Computed values

Compound & Symmetry & Method & Remark & Result & experiment \\
\hline
Ba2MnSi2O7 & P-42_1m, no. 113 & HSE & - & calculated band gap 4.40 eV & - \\
Na4Pa3NpN8 & R-3m & r²SCAN & - & electron mass (in the ab plane) 4.7 m_e; electron mass (along c) 23 m_e & - \\
K2PoBr6 & P2_1/c, no. 14 & r2SCAN+rVV10 & - & volume 33.9 Å³/atom & - \\
Co2(SO4)3 & Pbcn, no. 60 & HSE & - & calculated band gap 2.53 eV & - \\
Sr2Ga3Ge4 & Cmce & r²SCAN & - & colour CIELAB (L*) 84; colour CIELAB (a*) 1; colour CIELAB (b*) 3; colour CIELAB (C*) 3 & - \\
ordered In1.75Ga0.25Bi & C2/m, no. 12 & r2SCAN+rVV10 & - & unscreened plasma energy of free electrons 5.01 eV; least unscreened plasma energy over polarisations 3.68 eV; lowest plasmon 11.72 eV; plasmonic quality −ε1/ε2 at 633 nm 0.75; sunlight absorbed by an opaque piece 27 %; daylight through a 10 nm film 20 % & - \\
SrAg2TeO6 & P2_1/c, no. 14 & r²SCAN & - & mean Bader charge (Ag) 0.96 e; mean Bader charge (Sr) 1.66 e; mean Bader charge (Te) 3.38 e; mean Bader charge (O) -1.16 e & - \\
Rh4Pt2In2B & I4/mmm, no. 139 & r²SCAN & - & energy of formation -0.44 eV/atom & - \\
Cs2LaNpSe4 & P-3m1, no. 164 & HSE & - & calculated band gap 1.32 eV & - \\
Tl3AsSe3 & R3m & r2SCAN+rVV10 & - & elastic constant (C11) 34.1 GPa; elastic constant (C12) 18.5 GPa; elastic constant (C13) 21.3 GPa; elastic constant (C33) 35.1 GPa; elastic constant (C44) 8.4 GPa; elastic constant (C14) 1.2 GPa & C11 = 33.9 GPa (acoustic velocity), C33 = 37.2 GPa (acoustic velocity), C44 = 8.15 GPa (acoustic velocity) \\
ZrFeIrGa & F-43m, no. 216 & r²SCAN & - & volume 15.4 Å³/atom & - \\
Cu(C2SO4F3)2·4H2O & P-1, no. 2 & r2SCAN+U+rVV10 & - & mean Bader charge (Cu) 1.32 e; mean Bader charge (H) 0.64 e; mean Bader charge (C) 1.54 e; mean Bader charge (S) 3.29 e; mean Bader charge (O) -1.26 e; mean Bader charge (F) -0.67 e & - \\
LaZn2Si2 & P4/nmm & r²SCAN & metallic, and in good metals electrons carry most of the heat & bulk over shear modulus 2.00; longitudinal sound speed 4.96 km/s; transverse sound speed 2.71 km/s; mean sound speed 3.03 km/s; Debye temperature 339 K; minimum lattice thermal conductivity 0.82 W/(m K) & - \\
Tb2NpN4 & Pbam, no. 55 & r²SCAN & - & distance to the next valence band of its spin 0.00 eV & - \\
NiGe & P6/mmm, no. 191 & r²SCAN & - & electrons per atom (filled shells, Ni 3d) 8.9; band centre from the Fermi level (filled shells, Ni 3d) -2.59 eV; electrons per atom (filled shells, Ge 4s) 1.5; band centre from the Fermi level (filled shells, Ge 4s) -9.38 eV; electrons per atom (filled shells, Ge 4p) 2.8; band centre from the Fermi level (filled shells, Ge 4p) -4.32 eV & - \\
Sc3MgO & Pm-3m, no. 221 & r²SCAN & - & shear modulus 67.8 GPa; Young's modulus 163 GPa; Poisson ratio 0.20; density 3.24 g/cm³; hydrostatic bulk modulus 90.3 GPa; universal anisotropy index 0.20 & - \\